Computed values

MgZnSSe in P3m1 (+1.2% biaxial strain in the (0001) plane) was studied in GLLB-SC, where its mean electron mass equals 0.18 electron masses.
AuCuSn2 in P-3m1 was studied in GGA-PBEsol, where its density of states within about 0.2 eV of the Fermi level equals 0.321 states/eV per atom and its mean Fermi velocity equals 11.36 10⁵ m/s.
Within r²SCAN, GeSi$_3$C$_3$Sn in Pm is found to have a shortest distance from Si to its first shell of neighbours of 1.864 Å and a longest distance from Si to its first shell of neighbours of 2.025 Å.
BiSbSe2Te in R3m was studied in PBE+D3(BJ) (remark: without LO-TO splitting), where its top optical phonon equals 182 cm⁻¹. When it is measured, the highest zone-centre phonon is 186.6 cm⁻¹ (5 K, polarised Raman scattering).
Within HSEsol, YScInN$_3$ in P3m1 is found to have a calculated smallest direct gap of 3.125 eV.
Within PET-MAD-S 1.6 (machine-learned potential), NaInCl$_4$ in R$\bar{3}$m is found to have an elastic constant C11 of 35.06 GPa, an elastic constant C12 of 48.18 GPa, an elastic constant C13 of 26.35 GPa, an elastic constant C33 of 37.79 GPa and an elastic constant C44 of 18.69 GPa.
Within GGA-PBE, Fe$_4$O$_3$F$_5$ in Amm2 (-2.25% [010] uniaxial strain) (remark: doubtful) is found to have a density of states within about 0.4 eV of the Fermi level of 0.361 states/eV per atom and a spin polarisation near the Fermi level of -4.83 %.
Zr$_2$Ag in I4/mmm was studied in GGA-PBE, where its volume equals 21.4 Å³ per atom. In experiments on it, the volume is 21.08 Å³/atom (diffraction).
Within LDA, cubic double perovskite Ba$_2$YNbO$_6$ ((111) in-plane biaxial strain of +2%, no out-of-plane cell relaxation) is found to have a calculated band gap of 2.85 eV. Measurements on unstrained Ba2YNbO6 (Fm-3m) find a band gap of 3.8 eV (powder, diffuse reflectance).
In5Al3N8 in C2/m (-0.5% biaxial strain in the (010) plane) was studied in r²SCAN, where its lattice constant a equals 10.89 Å, its lattice constant b equals 6.311 Å, its lattice constant c equals 5.404 Å, its density equals 7.266 g/cm³, its mean distance to the nearest neighbour equals 2.153 Å and its shortest distance from N to its first shell of neighbours equals 2.094 Å.
2H-SiGe (+1% equibiaxial strain in (0001)) was studied in Tersoff (force field) (remark: without LO-TO splitting), where its top optical phonon equals 442 cm⁻¹. As measured, Si0.5Ge0.5 (diamond-type random alloy, Fd-3m) has a highest zone-centre phonon of 490 cm⁻¹ (film, 300 K, Raman scattering).
LaInN$_2$ in P4/mmm was studied in r²SCAN, where its volume equals 16.0 Å³ per atom.
Within rev-vdW-DF2, ScGe$_2$SbTe$_5$ in P3m1 (-3% equibiaxial strain in (0001)) is found to have a strain normal to the (0001) plane of 2.399 %.
Within PBE+D3, CuGeO$_2$ in Cmc2$_1$ (-3% equibiaxial strain in (001)) is found to have a density of states within about 0.2 eV of the Fermi level of 0.328 states/eV per atom.
GeSn$_2$ZnO$_4$ in Imm2 (P = 3 GPa) was studied in rev-vdW-DF2, where its mean electron mass equals 0.36 electron masses.
AgCr$_3$F$_{10}$ in P6$_3$mc was studied in r²SCAN, where its largest spin moment on one atom equals 2.880 μB.